* Bi4ZnO9 (P2/c): r²SCAN shear modulus G 38 GPa, Young's modulus E 99 GPa
* hexagonal Zr$_5$Sn$_3$Se (P6$_3$/mcm): r²SCAN shear modulus G 73 GPa, Young's modulus E 182 GPa
* orthorhombic Sc$_4$GeTe$_3$ (Cmmm): r²SCAN shear modulus G 43 GPa, Young's modulus E 106 GPa
* rhombohedral Th$_3$UN$_6$ (R$\bar{3}$): r²SCAN shear modulus G 61 GPa, Young's modulus E 163 GPa
* Cr2Ta2O11 (R-3m): r²SCAN+U shear modulus G 33 GPa, Young's modulus E 77 GPa
* rhombohedral GeSe (R3m): r²SCAN shear modulus G 21 GPa, Young's modulus E 52 GPa
* tetragonal MnCo$_2$Ga$_3$ (P4/mmm): r²SCAN shear modulus G 64 GPa, Young's modulus E 164 GPa
* rhombohedral Pb$_2$TeS (R$\bar{3}$m): r²SCAN shear modulus G 28 GPa, Young's modulus E 71 GPa
* monoclinic SrGa$_2$O$_4$ (P2$_1$/c): r²SCAN shear modulus G 38 GPa, Young's modulus E 98 GPa
* AgTe2 (Pa-3): r²SCAN+rVV10 shear modulus G 17 GPa, Young's modulus E 47 GPa
* half-Heusler TiNiSn: r²SCAN+rVV10 shear modulus G 78 GPa, Young's modulus E 198 GPa; vs measured: shear modulus 67.5 GPa (half-Heusler, isotropic polycrystal, printed as c44, RUS), Young's modulus 171.6 GPa
* chalcopyrite MgSiP$_2$ (I$\bar{4}$2d): r²SCAN shear modulus G 38 GPa, Young's modulus E 98 GPa
* hexagonal Hf$_2$Sn (P6$_3$/mmc): r²SCAN shear modulus G 60 GPa, Young's modulus E 155 GPa
* AgInGeS4 (I-4): r²SCAN+rVV10 shear modulus G 20 GPa, Young's modulus E 50 GPa
* Ba2Ag5Hg (Cmcm): r²SCAN+rVV10 shear modulus G 17 GPa, Young's modulus E 46 GPa
* tetragonal Ti$_4$CoSb$_2$ (I4/mcm): r²SCAN+rVV10 shear modulus G 67 GPa, Young's modulus E 163 GPa